At the WC level, Hf3TaC2N2 (No. 166) (remark: doubtful: the k-mesh, or the interpolation on it, may be too coarse) shows an average DOS within approximately ±0.2 eV of the Fermi level of 0.273 states/eV per atom.
According to GGA-PBEsol, BaSmGe2 (No. 63) has a crystal density of 6.362 g/cc, a ⟨dNN⟩ of 2.921 angstrom, a unit cell dimension a of 4.582 angstrom, a unit-cell parameter b of 14.67 angstrom, a lattice parameter c of 6.726 angstrom and an average distance from the Sm site to its 8 nearest neighbors of 3.179 angstrom.
At the Buckingham (force field) level, brookite titania (biaxially strained by +1.5% in the (001) plane) shows a mean atomic volume of 10.7 Å3/atom. In the lab, unstrained TiO2 (Pbca) shows a volume of 10.72 Å³/atom (diffraction).
At the PET-OMAD-S (machine-learned potential) level, Sc2InGa2N5 (No. 2) (P-1 configuration, 44% heteroatomic pairs) shows a heat of formation of -0.82 eV/atom.
At the HSE06+D3 level, CTe14 (No. 166) shows a calculated minimum direct band gap of 1.440 eV, a harmonic average of the effective mass of holes over crystal directions of 0.970 m_0 and a median photon energy of the optical transitions of 3.402 eV.
At the rVV10 level, AsSe2 (No. 166) shows a heat of formation of 0.03 eV/atom.
According to GGA-PBEsol, Sc4PdAg3 (No. 123) has a lowest zone-center optical phonon frequency (negative if imaginary) of 60.52 cm^-1.
At the r2SCAN+rVV10 level, Hf3SSe3Te2 (Cm) shows an average DOS within approximately ±0.2 eV of the Fermi level of 0.069 states/eV per atom.
At the r2SCAN+D3(BJ) level, C4H6Te2 (No. 43) (remark: doubtful) shows an average electron effective mass of 1.76 m_0.
According to r²SCAN, Na3Mn2BiO6 (No. 5) (biaxially strained by +2.25% in the (001) plane) has a mean atomic volume of 12.6 Å3/atom.
At the r²SCAN level, MgSiS3 (C2/c) shows an average electron effective mass of 0.43 m_0.
According to SCAN+rVV10, CsK2RhO2 (I4/mmm) (+3% biaxial strain in the (001) plane) has a highest spin moment of any atom of 1.384 μB.
According to r²SCAN, Hf3TiO8 (No. 47) (under 3 GPa) has a unit cell dimension a of 3.520 angstrom, a unit-cell parameter b of 4.963 angstrom, a lattice parameter c of 7.000 angstrom, a crystal density of 9.661 g/cc, a ⟨dNN⟩ of 2.124 angstrom and a distance from titanium to the closest atom in its first coordination shell of 2.097 angstrom.
At the PET-OMAD-S+D3(BJ) (machine-learned potential) level, Ga4B3As7 (R3m) shows a bulk modulus B0 of 87 GPa.
At the HSE level, MgLa2HfO6 (No. 148) shows a mean atomic volume of 13.0 Å3/atom.
According to r²SCAN, PdCo3SiGe3 (No. 8) (biaxially strained by -1.6% in the (100) plane) has a mean atomic volume of 13.3 Å3/atom.
According to evGW@r2SCAN, InSb3S2Te4 (No. 6) (+2% (001) biaxial strain, out-of-plane dimension fixed) has a calculated energy gap of 0.62 eV.
At the MACE-MPA-0 (machine-learned potential) level, Ce2TiO6 (No. 164) shows a mean atomic volume of 12.2 Å3/atom.
According to r2SCAN+rVV10, C6H8Cl2N2Pd (No. 13) has a distance from nitrogen to the closest atom in its first coordination shell of 1.024 angstrom and a maximum first-shell N–neighbour separation r_max of 1.029 angstrom.
According to HSEsol, V2NbCu3 (No. 123) (remark: without LO-TO splitting) has a highest-frequency Γ mode without LO–TO splitting of 280 cm^-1.
At the BLYP level, LaAuCu2 (Amm2) shows an average DOS within approximately ±0.2 eV of the Fermi level of 0.503 states/eV per atom.
At the EAM (force field) level, TiTaPt2AlCu3 (Pmm2) (remark: doubtful: it relaxed to a cell whose proportions differ from the given one's by over 8%) shows a lowest zone-center optical phonon frequency (negative if imaginary) of 79.69 cm^-1.
According to MACE-MPA-0 (machine-learned potential), tetragonal dimolybdenum boride (biaxially strained by -3% in the (100) plane) has a mean atomic volume of 11.6 Å3/atom. Measurements on unstrained Mo2B (I4/mcm) find a volume of 12.15 Å³/atom (diffraction).
At the HSE level, Y3Ta2N5O2 (No. 139) shows a calculated minimum direct band gap of 1.396 eV.